Calculated properties

- ZnSnSbAs (space group No. 9): derived from HSE06, and from the study of doping limits (r²SCAN+rVV10, against HSE06's band edges) width of the Fermi-level window between the doping limits 1.00 eV
- AlSiCN (space group P3m1): the study of doping limits (r²SCAN+rVV10, against HSE06's band edges) n-type doping limit (E_CBM − E_F) 0.70 eV, p-type dopability limit above the valence band edge 0.71 eV, max(n-type doping limit below CBM, p-type doping limit above VBM) 0.71 eV
- AgTh4Se3 (space group No. 139): r²SCAN+rVV10 cell volume per atom 26.8 Å³/atom
- ordered Mg0.25Cd0.5Zn0.25Te0.9375Se0.0625 (space group No. 1): HSEsol formation energy per atom -0.68 eV/atom
- Li6Be3(BO3)4 (space group No. 2): r2SCAN bulk elastic modulus 102 GPa
- AgSeCN (space group R3m): r2SCAN net magnetic moment μ 0.00 μB per atom
- Hg3BeTe4 (space group No. 215): r²SCAN+rVV10 formation energy per atom -0.21 eV/atom
- ordered Sn0.5Ge0.5O2 (space group No. 14), ion: O, by: vacancy, directions: 1: a search for hops corrected in HSE06 (with a learned potential, which alone relaxed some or all structures) O vacancy migration barrier along the lowest-energy path (HSE06) 0.72 eV
- kesterite Cu2BeSnSe4: HSE06 calculated band gap E_g 1.23 eV
- Ag2SnTeS2(011) surface (space group No. 44): r²SCAN+rVV10 γ_surf 0.34 J m⁻²
- rock-salt indium arsenide (space group No. 225), interstitial C atom (C_i): r2SCAN binding energy of an extra carbon atom to the host lattice -2.47 eV, volume occupied by a single inserted C atom 20.2 Å3, M_tot(host cell + one C atom) − M_tot(host cell) 0.00 μB
- CaZn2As2 (space group No. 164): r2SCAN cell volume per atom 20.8 Å³/atom [experiment: volume = 21.03 Å³/atom (diffraction)]
- CZTS (space group No. 31): r2SCAN cell volume per atom 19.8 Å³/atom [experiment: Cu2ZnSnS4 (I-4): volume = 20.02 Å³/atom (293 K, diffraction)]
- OsZn15Sn16As24N8 (space group No. 1): r2SCAN mass density 5.97 g cm⁻³, decomposition energy ΔE_d (compound minus competing phases) 124 meV per atom, atomisation energy per atom 3.05 eV/atom
- GdYGa2O6 (space group Pmc21): r2SCAN maximum atomic magnetic moment μ_max 6.86 μB, J_s 0.00 T, FM stabilisation energy against the most favourable competing order -1 meV per magnetic atom
- nickel selenate (space group No. 63): PBEsol with ACBN0's U's bandgap calculated with ACBN0 3.27 eV
- LaFe10Ga3C (space group Fmm2): r2SCAN net magnetic moment μ 0.00 μB per atom
- ZnAlAsSe (space group No. 160): r2SCAN G 38 GPa, tensile modulus 96 GPa
- CuMg14AlO16 (space group No. 47): r2SCAN formation energy per atom -2.83 eV/atom
- CoRu5Al6 (space group Cmmm): r2SCAN bulk elastic modulus 205 GPa
- Ag8Sn3VTe4S8 (space group Fmm2), (111) surface: r²SCAN+rVV10 (remark: perhaps lowered by a distortion) γ_surf 0.47 J m⁻²
- TiPd2Al3(103) surface (space group No. 123): the study of adsorption in HSE06 (starting from r²SCAN's structures) Cl adsorption energy (HSE06) -2.114 eV
- NiSnO3 (space group R-3), (0001) surface: the study of adsorption in HSE06+D4 (starting from r²SCAN's structures) HSE06-D4 adsorption energy of OH 1.39 eV
- PdIn7Se20(1-10) surface (space group No. 1): r²SCAN+rVV10 γ_surf 0.15 J m⁻²
- Ba2VO4(001) surface (space group No. 14): r²SCAN+U+rVV10 ionization potential 1.35 eV
- GdVF6 (space group No. 225): r²SCAN+U bulk elastic modulus 90 GPa
- BaP3 (space group No. 14): HSE06 calculated band gap E_g 2.05 eV
- TiVB4 (space group Immm): r2SCAN bulk elastic modulus 277 GPa
- K3GeO3(NH2) (space group No. 2): r2SCAN mass density 2.86 g cm⁻³, decomposition energy ΔE_d (compound minus competing phases) -16 meV per atom, atomisation energy per atom 3.80 eV/atom
- cadmium selenite(110) surface (space group No. 62): r²SCAN+rVV10 γ_surf 0.65 J m⁻²
- antiperovskite Sc3InN(110) surface (space group No. 221): r²SCAN+rVV10 E_vac − E_F 2.89 eV
- Ge3Te2Se (space group P-3m1): the study of doping limits (r²SCAN+rVV10, against HSE06's band edges) n-type doping limit (E_CBM − E_F) 0.51 eV, p-type dopability limit above the valence band edge -0.78 eV, lower of the n-type and p-type doping limits -0.78 eV